{"formula": "Pb2SbNbO6", "sg": "Amm2", "xc": "DFT-PBE", "computed smallest direct gap [eV]": 2.103}
{"formula": "BiCuAgPd", "sg": "P3m1", "xc": "DFT (LDA)", "remark": "doubtful", "mean Fermi velocity [10⁵ m/s]": 7.357}
{"formula": "AlFeMg3O6", "sg": "R3m", "xc": "PBE+U", "formation energy [eV per atom]": -2.79}
{"formula": "W3Ta2CN4", "sg": "P-6m2", "case": "under biaxial strain of +2% in the (11-20) plane", "xc": "DFT (r2SCAN)", "volume [Å³ per atom]": 10.9}
{"formula": "AlGaO3", "sg": "Cm", "case": "under biaxial strain of +1.5% in the (001) plane", "xc": "HSE06@PBE", "computed smallest direct gap [eV]": 4.932, "experiment": "AlGaO3 (alloy, R-3c): band gap 6.45 eV (film, XPS energy-loss onset)"}
{"formula": "In2Al2Sb3As", "sg": "R3m", "xc": "DFT-PBE", "lowest optical phonon at the zone centre (negative if imaginary) [cm⁻¹]": 30.44}
{"formula": "tetragonal rutile SnO2", "case": "under biaxial strain of +3% in the (001) plane", "xc": "MACE-MPA-0 (machine-learned potential)", "lowest optical phonon at the zone centre (negative if imaginary) [cm⁻¹]": 132.8}
{"formula": "Zn2CdTe3", "sg": "I-4m2", "case": "+1.5% shear deformation between [001] and [110]", "xc": "PET-MAD-S 1.6 (machine-learned potential)", "energy relative to the unstrained cell [meV/atom]": 0.520, "shear stress [GPa]": 0.381}
{"formula": "Sc2MgC2", "sg": "P-6m2", "xc": "DFT-PBE", "volume [Å³ per atom]": 15.7}
{"formula": "Ba2SI2", "sg": "Ibam", "case": "under uniaxial strain of +3% in the [010] direction", "xc": "DFT-PBE", "volume [Å³ per atom]": 46.3}
{"formula": "Al5InP6", "sg": "P3m1", "xc": "GW (G0W0@PBE)", "computed band gap [eV]": 1.74}
{"formula": "FeNaAs", "sg": "P4/nmm", "case": "under biaxial strain of -1.2% in the (001) plane", "xc": "MACE-MPA-0 (machine-learned potential)", "energy relative to the unstrained cell [meV/atom]": 1.683, "mean in-plane stress, positive in tension [GPa]": -1.377}
{"formula": "NbRuBa2O6", "sg": "P4/mmm", "case": "under uniaxial strain of +3% in the [110] direction", "xc": "DFT (LDA)", "magnetic moment [μB per atom]": 0.06}
{"formula": "NiPtFe2", "sg": "Pmmm", "case": "under biaxial strain of +1.6% in the (010) plane", "xc": "LAK", "density of states within about 0.2 eV of the Fermi level [states/eV per atom]": 0.582, "mean Fermi velocity [10⁵ m/s]": 4.459, "spin polarisation near the Fermi level [%]": -60.77, "largest spin moment on one atom [μB]": 3.146}
{"formula": "AlB5P6", "sg": "Amm2", "case": "under 3 GPa", "xc": "rev-vdW-DF2", "volume [Å³ per atom]": 15.6}
{"formula": "half-Heusler BiPtY", "xc": "vdW-DF2", "volume [Å³ per atom]": 28.1}